{"formula": "NaMgAs(001)", "sg": "P4/nmm, #129", "case": "14.4 Å thin film", "xc": "DFT (PBE)", "calculated smallest direct gap [eV]": 1.001}
{"formula": "CdHg2Te3", "case": "(010)-oriented film, ~14 Å thick ({110} of the parent cubic lattice)", "xc": "DFT (PBE)", "calculated smallest direct gap [eV]": 0.813}
{"formula": "cubic zinc sulphide(110)", "case": "5.8 Å thin film", "experiment": "bulk ZnS (β, F-43m): band gap 3.6 eV (0 K)", "xc": "DFT (PBE)", "calculated smallest direct gap [eV]": 2.431}
{"formula": "PdF4", "sg": "I41md", "case": "(100) surface, 6.6 Å film", "xc": "HSE06@PBE", "calculated smallest direct gap [eV]": 1.335}
{"formula": "InGaS2", "sg": "R3m, #160", "case": "freestanding sheet, 2-layer stack", "xc": "HSE06@PBE", "calculated smallest direct gap [eV]": 2.250}
{"formula": "akimotoite (MgSiO3)", "sg": "R-3", "case": "(10-11) surface, 15.6 Å film", "experiment": "bulk MgSiO3 (enstatite, Pbca): band gap 8.8 eV (300 K, normal-incidence specular reflectance)", "xc": "DFT (LDA)", "calculated smallest direct gap [eV]": 3.498}
{"formula": "TiCoBi(110)", "sg": "F-43m, #216", "case": "10.5 Å thin film", "xc": "LAK", "calculated smallest direct gap [eV]": 0.384}
{"formula": "Ag2GeS3(100)", "sg": "Cmc2_1, #36", "case": "17.5 Å thin film", "experiment": "bulk Ag2GeS3 (Cmc21): smallest direct gap 2.13 eV (powder, UV-vis diffuse reflectance)", "xc": "HSE06@PBE", "calculated smallest direct gap [eV]": 1.924}
{"formula": "PbCdTe2", "sg": "R3m, #160", "case": "freestanding sheet, 2-layer stack", "xc": "PBEsol+D3", "calculated smallest direct gap [eV]": 1.002}
{"formula": "Al2CTe(11-20)", "sg": "R3m, #160", "case": "7.2 Å thin film", "xc": "hybrid DFT (HSE06)", "calculated smallest direct gap [eV]": 1.584}
{"formula": "zinc-blende GaAs", "sg": "F-43m", "case": "(110) surface, 6.0 Å film", "experiment": "bulk GaAs (zincblende, F-43m): band gap 1.42 eV (297 K, earlier measurement quoted from literature)", "xc": "hybrid DFT (HSE06)", "calculated smallest direct gap [eV]": 1.520}
{"formula": "alpha-quartz SiO2", "sg": "P3221", "experiment": "SiO2 (P42/mnm): optical gap 8.75 eV (single crystal, 290 K, optical absorption threshold)", "xc": "MS2", "calculated smallest direct gap [eV]": 6.348}
{"formula": "β-germanium(IV) nitride(0001)", "sg": "P6_3/m, #176", "case": "6.2 Å thin film", "xc": "HSE06@PBE", "calculated smallest direct gap [eV]": 2.110}
{"formula": "Cd2SnO4 (cadmium orthostannate)", "case": "(010)-oriented film, thickness ≈ 10 Å, Ge substituted for the outermost Cd", "xc": "DFT (PBE)", "calculated smallest direct gap [eV]": 2.130}
{"formula": "cubic CsO4Cl(001)", "sg": "F-43m, #216", "case": "4.0 Å thin film", "xc": "DFT (PBE)", "calculated smallest direct gap [eV]": 5.285}
{"formula": "As2Te3 (arsenic tritelluride)", "sg": "C2/m, #12", "case": "freestanding sheet, 4-layer stack", "experiment": "bulk As2Te3 (C2/m): band gap 1.0 eV (298 K)", "xc": "PBEsol+D3", "calculated smallest direct gap [eV]": 0.504}
{"formula": "monoclinic germanium phosphide", "experiment": "band gap 0.9 eV", "xc": "DFT (LDA)", "calculated smallest direct gap [eV]": 0.563}
{"formula": "wurtzite aluminum nitride(10-10)", "case": "8.1 Å thin film", "experiment": "bulk AlN (wurtzite, P63mc): band gap 6.2 eV (298 K)", "xc": "rSCAN", "calculated smallest direct gap [eV]": 3.067}
{"formula": "Al2NP", "sg": "P3m1", "case": "(11-20) surface, 5.2 Å film", "xc": "DFT (LDA)", "calculated smallest direct gap [eV]": 1.553}
{"formula": "CdS (cadmium sulphide)", "sg": "P6_3/mmc, #194", "case": "(10-10) face, 6.6 Å thin film", "experiment": "bulk CdS (P63mc): band gap 2.41 eV", "xc": "HSE06@PBE", "calculated smallest direct gap [eV]": 1.554}
{"formula": "PbSnTe2(110)", "sg": "P4/mmm, #123", "case": "9.6 Å thin film", "xc": "hybrid DFT (HSE06)", "calculated smallest direct gap [eV]": 0.737}
{"formula": "Cd3SSeTe", "sg": "Imm2, #44", "xc": "PBE0@PBE", "calculated smallest direct gap [eV]": 1.815}
{"formula": "W2MoS3Se3", "sg": "Cm, #8", "case": "freestanding sheet, 2-layer stack", "xc": "HSE06@PBE", "calculated smallest direct gap [eV]": 2.008}
{"formula": "hexagonal lanthana(0001)", "sg": "P-3m1, #164", "case": "6.0 Å thin film", "experiment": "La2O3 (C-form, Ia-3): optical gap 5.6 eV (film, onset of strong absorption, UV absorption edge)", "xc": "HSE06@PBE", "calculated smallest direct gap [eV]": 5.522}
{"formula": "InGaAlAs3(10-10)", "sg": "P6_3mc, #186", "case": "7.1 Å thin film", "xc": "HSE06@PBE", "calculated smallest direct gap [eV]": 1.653}
{"formula": "cubic silver(I) oxide(111)", "case": "10.9 Å thin film", "experiment": "bulk Ag2O (Pn-3m): band gap 1.4 eV", "xc": "hybrid DFT (HSE06)", "calculated smallest direct gap [eV]": 1.450}
{"formula": "SnSiO4(010)", "sg": "Cmmm, #65", "case": "9.7 Å thin film", "xc": "DFT (PBE)", "calculated smallest direct gap [eV]": 1.320}
{"formula": "Ga4AlAs5(100)", "sg": "Imm2, #44", "case": "6.0 Å thin film", "experiment": "Al0.2Ga0.8As (alloy, F-43m): band gap 1.7 eV (film, host layers of quantum well solar cell)", "xc": "HSE06@PBE", "calculated smallest direct gap [eV]": 1.055}
{"formula": "InGa3As4", "sg": "Cm", "case": "(010) surface, 6.2 Å film", "experiment": "In0.25Ga0.75As (alloy, F-43m): band gap 1.18 eV (film, strained on GaAs, optical measurement)", "xc": "DFT (PBEsol)", "calculated smallest direct gap [eV]": 0.944}
{"formula": "InGa2As3", "sg": "Imm2", "xc": "RPBE", "calculated smallest direct gap [eV]": 0.380}
{"formula": "Mg2PCl(11-20)", "sg": "P-6m2, #187", "case": "6.7 Å thin film", "xc": "PBE0@PBE", "calculated smallest direct gap [eV]": 3.283}
{"formula": "HfSSe", "sg": "P3m1", "case": "sheet, 5 layers", "xc": "vdW-DF-cx", "calculated smallest direct gap [eV]": 1.103}